Simulation summary

At the DFT-r2SCAN level, CrFe₂AlGe₂ (Cmmm, no. 65) shows a formation energy of 0.03 eV/atom.
According to DFT-r2SCAN, BaLaMnO₄ (P4/mmm, no. 123) has a formation energy of -2.96 eV/atom.
At the DFT-PBE level, Sr₂MnO₄ (I4/mmm, no. 139) shows a formation energy of -2.45 eV/atom.
According to DFT-HSE06, tetragonal TlInSe₂ (I4/mcm, no. 140) has a formation energy of -0.62 eV/atom.
According to DFT-r2SCAN, KCaO₃(O₂)₂ (C2, no. 5) has a formation energy of -0.97 eV/atom.
At the DFT-r2SCAN level, Cu2NiO3 (Pmmn) shows a formation energy of -0.86 eV/atom.
According to DFT-r2SCAN, Cs₂TlSrBr₅ (P2₁, no. 4) has a formation energy of -1.90 eV/atom.
At the DFT-HSE06 level, MgSiF₆ (Fm3̄m, no. 225) shows a formation energy of -3.50 eV/atom.
At the r2SCAN+U level, CrNb₂O₆ (Cmc2₁, no. 36) shows a formation energy of -2.75 eV/atom.
At the DFT-PBE level, Ta₃Os (Pm3̄n, no. 223) shows a formation energy of -0.33 eV/atom.
According to DFT-r2SCAN, Ir2NiSi (I4/mcm) has a formation energy of -0.43 eV/atom.
At the r2SCAN+rVV10 level, MgRuBr₄ (Fdd2, no. 43) shows a formation energy of -0.88 eV/atom.
According to DFT-PBE, Li₂Cu₂HfSe₄ (P4̄2m, no. 111) has a formation energy of -0.86 eV/atom.
According to DFT-PBE, Li₃Pd (Fm3̄m, no. 225) has a formation energy of -0.31 eV/atom.
At the r2SCAN+rVV10 level, Cs₂NaAlAs₂ (Ibam, no. 72) shows a formation energy of -0.75 eV/atom.
According to DFT-r2SCAN, CdAs₂P₂ (P2₁/c, no. 14) has a formation energy of -0.08 eV/atom.
According to DFT-r2SCAN, Li₂MnIn (F4̄3m, no. 216) has a formation energy of -0.20 eV/atom.
At the r2SCAN+U level, CeFeO3 (Pnma) shows a formation energy of -2.82 eV/atom.
At the DFT-r2SCAN level, BaTi₂SnO₆ (P4mm, no. 99) shows a formation energy of -2.89 eV/atom.
According to DFT-r2SCAN, NbRhIr₂ (P4/mmm, no. 123) has a formation energy of -0.65 eV/atom.
According to DFT-r2SCAN, ScNb₃B₈ (P6/mmm, no. 191) has a formation energy of -0.86 eV/atom.
At the DFT-r2SCAN level, YGa₃ (Pm3̄m, no. 221) shows a formation energy of -0.54 eV/atom.
At the DFT-r2SCAN level, YCu₃Cr₄O₁₂ (Im3̄, no. 204) shows a formation energy of -2.03 eV/atom.
At the DFT-r2SCAN level, Li₅Pt₂H₁₂ (R3̄m, no. 166) shows a formation energy of -0.38 eV/atom.
According to DFT-r2SCAN, Ag₂ZnCl₄ (P2₁/m, no. 11) has a formation energy of -0.91 eV/atom.
At the r2SCAN+U+rVV10 level, CoNbCl₆ (P1, no. 1) shows a formation energy of -1.31 eV/atom.
At the DFT-r2SCAN level, CaFeAs2 (P-1) shows a formation energy of -0.73 eV/atom.
At the DFT-r2SCAN level, Mn3Cu3SiP2 (P-62m) shows a formation energy of -0.31 eV/atom.
At the DFT-PBE level, TiW₂Cu (P4/nmm, no. 129) shows a formation energy of -0.11 eV/atom.
At the r2SCAN+rVV10 level, ScVCrSn (F4̄3m, no. 216) shows a formation energy of -0.34 eV/atom.
Measurements on Bi2Te3 (R-3m) find a formation enthalpy of -79.21 kJ/mol (powder, 298 K, EMF of concentration cells). According to r2SCAN+rVV10, Bi₂Te₃ (P3̄m1, no. 164) has a formation energy of -0.26 eV/atom.
In experiments on Mg3P2 (Ia-3), the formation enthalpy is -464 kJ/mol (298 K). According to r2SCANh, Mg₃P₂ (Pn3̄m, no. 224) has a formation energy of -0.64 eV/atom.